First-principles data

WC run on IrCo3 (space group Pm-3m), lattice parameters set to IrPd3 values (remark: doubtful) finished: electronic density of states near the Fermi level (within about 0.2 eV) = 1.532 states/eV per atom
DFT-PBEsol run on PuNi3-type YNi3 finished: theoretical band-gap energy = 0.00 eV
HSE03 run on Cs2AgGeBr5Cl (space group I4mm) finished: electronic density of states near the Fermi level (within about 0.2 eV) = 0.137 states/eV per atom
PET-OMat-S (machine-learned potential) run on Ni6CuAgGa4 (space group I4/mmm) (remark: doubtful: it relaxed to a cell whose proportions differ from the given one's by over 8%; without LO-TO splitting) finished: highest Γ-point phonon frequency = 250 cm^-1
DFT-r2SCAN run on HfSn2Se6 (space group C2/m) (remark: doubtful) finished: hole effective mass (harmonic mean over directions) = 0.561 m₀
DFT-HSE06 run on NiRhCu3 (space group Imm2) finished: theoretical band-gap energy = 0.00 eV
r2SCAN+rVV10 run on Pt3Ni3Cd2 (space group Pmmm) finished: V/N = 14.3 A^3/atom
PET-OMat-S (machine-learned potential) run on LuCo2Ga2 (space group I4/mmm) (remark: without LO-TO splitting) finished: highest Γ-point phonon frequency = 293 cm^-1
EAM (force field) run on Fe2Co3Pd4 (space group C2/m) finished: lowest zone-centre optic mode frequency (negative when imaginary) = 83.68 cm^-1
HISS+SOC run on La2Zn5Al3 (space group P-4m2), under 4.5 GPa (remark: doubtful) finished: electronic density of states near the Fermi level (within about 0.2 eV) = 0.297 states/eV per atom
PET-OMat-S (machine-learned potential) run on Ti4Ir3 (space group R-3) finished: V/N = 15.1 A^3/atom
TM run on ordered Hf0.75Ti0.25P (space group P-3m1) (remark: doubtful: it includes the strain energy of another functional's geometry) finished: total-energy difference E − E(ordered P3m1) = 2.440 meV/atom
PET-OMat-S (machine-learned potential) run on indium tantalate (space group Cmcm) finished: K_0 = 69 GPa [experimental value: InTaO4 (wolframite, P2/c): bulk modulus = 179 GPa]
vdW-DF-C09 run on Hf2TaMoGe2 (space group Pmc21) finished: electronic density of states near the Fermi level (within about 0.4 eV) = 0.294 states/eV per atom
DFT-HSE06 run on HgZnSSe (space group P63mc) finished: theoretical band-gap energy = 1.20 eV
PET-MAD-S 1.6 (machine-learned potential) run on ordered Hg0.125Mg0.875S0.75Se0.25 (space group P3m1) finished: Hill-averaged shear modulus G_H = 18.71 GPa, VRH-averaged elastic modulus E = 50.36 GPa, elastic constant C11 = 81.35 GPa, elastic constant C12 = 45.55 GPa, elastic constant C13 = 36.20 GPa, elastic constant C33 = 91.34 GPa
DFT-HSE06 run on Pb2CdSn2S5 (space group R-3m) finished: V/N = 24.4 A^3/atom
DFT-PBEsol run on MgWN2 (space group P63/mmc) finished: E_form = -1.05 eV/atom
MACE-MPA-0 (machine-learned potential) run on Ti2Al5 (space group R-3m) finished: lowest zone-centre optic mode frequency (negative when imaginary) = 61.59 cm^-1
DFT-r2SCAN run on CuInSe2 (space group R3m) finished: V/N = 24.6 A^3/atom [experimental value: CuInSe2 (I-42d): volume = 24.24 Å³/atom (diffraction)]
DFT-HSE06 run on β-magnesium pyrovanadate, +1% [010] uniaxial strain, lateral dimensions fixed finished: average nearest-neighbor distance = 1.746 Å, shortest V nearest-neighbour distance = 1.616 Å, longest center-to-vertex distance in the V coordination polyhedron = 1.801 Å
DFT-HSE06 run on TaNb2MoC4 (space group P-1), P-1 order finished: theoretical band-gap energy = 0.00 eV
evGW@r2SCAN run on Ga4AlBAs6 (space group P3m1), lattice parameters set to Ga4AlBP6 values finished: theoretical band-gap energy = 1.13 eV
DFT-PBEsol run on MnPt7 (space group I4/mmm), +2.25% uniaxial strain parallel to [001] finished: electronic density of states near the Fermi level (within about 0.4 eV) = 1.143 states/eV per atom, maximum atom-resolved spin moment = 3.836 μ_B
DFT-HSE06 run on Ba2WAgO6 (space group C2/m) (remark: doubtful: it includes the strain energy of another functional's geometry) finished: E_form = -2.13 eV/atom
PET-OMat-S (machine-learned potential) run on BaLaPd2As2 (space group P-3m1) finished: E_form = -1.12 eV/atom
DFT (LDA) run on Mo4IrCoSi2 (space group P-4m2) finished: electronic density of states near the Fermi level (within about 0.2 eV) = 0.822 states/eV per atom, spin polarization P close to the Fermi level = 22.59 %, maximum atom-resolved spin moment = 0.686 μ_B
PET-OMat-S (machine-learned potential) run on cubic GeTe (space group Fm-3m) finished: V/N = 27.0 A^3/atom [experimental value: volume = 26.81 Å³/atom (diffraction)]
LAK run on Hg2ZnSb2 (space group P3m1), -0.5% biaxial strain in the (0001) plane finished: electronic density of states near the Fermi level (within about 0.2 eV) = 0.404 states/eV per atom
DFT-HSE06 run on Ta3MoCo2Cu2 (space group P4mm) finished: theoretical band-gap energy = 0.00 eV
rev-vdW-DF2 run on HfZr2NbSe8 (space group P2/m) finished: theoretical band-gap energy = 0.00 eV
SevenNet-l3i5 (machine-learned potential) run on PbAl2ZrO6 (space group Amm2) finished: V/N = 11.6 A^3/atom